Computed values

| formula | space group | measured | method | result |
|---|---|---|---|---|
| NbCoNiAl | P4mm, no. 99 | - | PET-OMat-S (machine-learned potential) | formation enthalpy -0.40 eV/atom |
| cubic CaZrO3 | Pm-3m | a = 4.02 Å (diffraction); CaZrO3 (perovskite type, Pnma): density = 4.621 g/cm³ (X-ray cell volume) | DFT-r2SCAN | a 4.112 Å; volumetric mass density 4.283 g/cm³; mean nearest-neighbour distance 2.226 Å |